{"formula": "Ca4TiN4", "sg": "P-1", "experiment": "volume 15.77 Å³/atom (diffraction)", "xc": "hybrid DFT (HSE06)", "volume [Å³ per atom]": 15.6}
{"formula": "MnTi2S6", "sg": "P-3m1", "xc": "DFT (r2SCAN)", "volume [Å³ per atom]": 19.9}
{"formula": "Cu4CdZnSn2S8", "sg": "P-42m", "xc": "DFT (r2SCAN)", "volume [Å³ per atom]": 20.5}
{"formula": "Sr2AlNbO6", "sg": "Fm-3m", "xc": "r2SCAN+rVV10", "volume [Å³ per atom]": 11.7}
{"formula": "Ba3(CO3)Cl4", "sg": "Pnma", "xc": "DFT (r2SCAN)", "volume [Å³ per atom]": 22.8}
{"formula": "MgB2O4", "sg": "C2/c", "xc": "r2SCAN+rVV10", "volume [Å³ per atom]": 7.7}
{"formula": "Cr3Si-type Nb3Al", "xc": "DFT (r2SCAN)", "volume [Å³ per atom]": 17.4}
{"formula": "TiV2O7", "sg": "Pa-3", "xc": "DFT (PBEsol)", "volume [Å³ per atom]": 15.8}
{"formula": "GeI2", "sg": "R-3m", "experiment": "GeI2 (P-6m2): volume 32.94 Å³/atom (diffraction)", "xc": "rev-vdW-DF2", "volume [Å³ per atom]": 35.9}
{"formula": "Ag2MgSiSe3S", "sg": "Pc", "xc": "DFT (r2SCAN)", "volume [Å³ per atom]": 24.3}
{"formula": "Ta5Ga2Sn", "sg": "Fmmm", "xc": "DFT (r2SCAN)", "volume [Å³ per atom]": 17.4}
{"formula": "ZrNbP", "sg": "Pnma", "experiment": "volume 17.08 Å³/atom (diffraction)", "xc": "DFT (r2SCAN)", "volume [Å³ per atom]": 17.1}
{"formula": "Y4TeS2", "sg": "R-3m", "xc": "r2SCAN+rVV10", "volume [Å³ per atom]": 25.4}
{"formula": "Y2AlTe", "sg": "Cmcm", "xc": "DFT (r2SCAN)", "volume [Å³ per atom]": 27.3}
{"formula": "YZnPO", "sg": "R-3m", "xc": "DFT (r2SCAN)", "volume [Å³ per atom]": 16.4}
{"formula": "LiMgZr", "sg": "P4/nmm", "xc": "DFT (r2SCAN)", "volume [Å³ per atom]": 21.8}
{"formula": "LaAuO", "sg": "P4/nmm", "xc": "DFT (r2SCAN)", "volume [Å³ per atom]": 20.7}
{"formula": "Ba6Bi3O2", "sg": "I4/mmm", "xc": "r2SCAN+rVV10", "volume [Å³ per atom]": 36.3}
{"formula": "Tb2MnSe4", "sg": "Fd-3m", "xc": "DFT (r2SCAN)", "volume [Å³ per atom]": 27.9}
{"formula": "HfCoSn", "sg": "P-62m", "xc": "DFT (r2SCAN)", "volume [Å³ per atom]": 17.2}
{"formula": "Cu2SiSeS2", "sg": "Imm2", "xc": "B3LYP", "volume [Å³ per atom]": 19.9}
{"formula": "AuIn3O6", "sg": "P-1", "xc": "hybrid DFT (HSE06)", "volume [Å³ per atom]": 12.3}
{"formula": "CaPdIn4", "sg": "Pmma", "xc": "DFT (r2SCAN)", "volume [Å³ per atom]": 23.7}
{"formula": "BaZnCl4", "sg": "Pbcn", "experiment": "volume 28.37 Å³/atom (diffraction)", "xc": "DFT (r2SCAN)", "volume [Å³ per atom]": 28.7}